Simulation summary

cubic Fe2Pt (space group Fd-3m) was studied in PBEsol+SOC, where its magnetic moment equals 1.6 μB per atom.
Within M08-HX, monoclinic Zn5NiO6 (space group C2/m) (+3% shear strain between [100] and [010]) is found to have a magnetic moment of 0.2 μB per atom.
triclinic Hg2MnZnS2Se2 (space group P1) was studied in M06-SX, where its magnetic moment equals 0.0 μB per atom.
Within r2SCAN, orthorhombic Fe2AlB2 (space group Cmmm) is found to have a magnetic moment of 0.6 μB per atom. As measured, Fe2AlB2 (Cmmm) has a saturation moment per atom of 0.5 μB (orthorhombic AlFe2B2 type, powder, SQUID magnetometry).
monoclinic FeC2N2S2 (space group C2/m) (-1.5% uniaxial strain along [100]) was studied in HISS (remark: not the ground state), where its magnetic moment equals 0.6 μB per atom.
monoclinic NiIn2S4 (space group C2/m) was studied in optB86b-vdW, where its magnetic moment equals 0.0 μB per atom.
Within WC, defect chalcopyrite MnGa2Se4 is found to have a magnetic moment of 0.7 μB per atom.
orthorhombic CrNb2CN2 (space group Immm) (+3% biaxial strain in the (010) plane) was studied in PBEsol, where its magnetic moment equals 0.0 μB per atom.
L10 CrPt (space group P4/mmm) was studied in r²SCAN+SOC, where its magnetic moment equals 0.0 μB per atom.
Cs2CuPbF6 (space group Fm-3m) (on the lattice of Cs2AgPbF6) was studied in AM05+U+SOC, where its magnetic moment equals 0.1 μB per atom.
Within AM05, trigonal SrCuO6I (space group P312) is found to have a magnetic moment of 0.0 μB per atom.
C15 GdNi2 was studied in PBEsol, where its magnetic moment equals 0.0 μB per atom. Measurements on it find a saturation moment per atom of 2.37 μB (C15 Laves (MgCu2 type)).
Nb2MnVPt4 (space group Cmmm) was studied in r2SCAN, where its magnetic moment equals 0.5 μB per atom.
trigonal LiTlMoF6 (space group P312) was studied in LDA, where its magnetic moment equals 0.2 μB per atom.
Cu2CoCrO4 (space group C2/m) (+2.4% biaxial strain in the (001) plane, other dimensions held) was studied in PBEsol, where its magnetic moment equals 0.0 μB per atom.
orthorhombic CuCrO2 (space group Cmcm) was studied in SOGGA, where its magnetic moment equals 0.0 μB per atom.
monoclinic Sr2MnZnO2Te2 (space group Cm) was studied in HLE17, where its magnetic moment equals 0.0 μB per atom.
tetragonal Mn2CoZn (space group P4mm) (+1.5% biaxial strain in the (100) plane, other dimensions held) was studied in r2SCAN, where its magnetic moment equals 2.2 μB per atom.
trigonal SnVS3Se (space group P3m1) (on the lattice of SnTaS3Se) was studied in LDA, where its magnetic moment equals 0.2 μB per atom.
Within v2-sregTM, orthorhombic CrFePd8Au2 (space group Fmmm) (remark: not the ground state) is found to have a magnetic moment of 0.6 μB per atom.
Within r2SCAN, tetragonal SrCo3O4 (space group P4/mmm) is found to have a magnetic moment of 1.1 μB per atom.
trigonal MoVS3Te (space group P3m1) was studied in LDA, where its magnetic moment equals 0.1 μB per atom.
cubic BaFeO3 was studied in PBEsol, where its magnetic moment equals 0.7 μB per atom. In experiments on it, the saturation moment per atom is 0.7 μB (cubic perovskite, powder, in a saturating field, magnetisation).
Within r2SCAN, cubic CrTe2 (space group Pa-3) is found to have a magnetic moment of 1.0 μB per atom. In the lab, CrTe2 (P-3m1) shows a saturation moment per atom of 0.7 μB (magnetisation).
CaMn2As2 (space group P-3m1) (+3% biaxial strain in the (0001) plane, other dimensions held) was studied in r2SCAN (remark: not the ground state), where its magnetic moment equals 2.0 μB per atom.
orthorhombic IrPdO4 (space group Cmmm) (+2.25% biaxial strain in the (001) plane, other dimensions held) was studied in M06-SX, where its magnetic moment equals 0.2 μB per atom.
Within HSE06, tetragonal AgMn2InTe4 (space group I-42m) (-0.75% biaxial strain in the (001) plane) is found to have a magnetic moment of 0.0 μB per atom.
Within WC, tetragonal Co2IrZn (space group P4/mmm) is found to have a magnetic moment of 1.0 μB per atom.
Mg3MnSe2Te2 (space group R3m) was studied in PBEsol+U+SOC (remark: not the ground state), where its magnetic moment equals 0.6 μB per atom.
LiFeCl4 (space group I-4) was studied in PBEsol, where its magnetic moment equals 0.8 μB per atom.
tetragonal Sr2FeO2F2 (space group I4/mmm) was studied in BLYP+SOC, where its magnetic moment equals 0.5 μB per atom.
Within HISS, tetragonal Pt3Ni2Au (space group P4/mmm) (at 2.5 GPa) is found to have a magnetic moment of 0.6 μB per atom.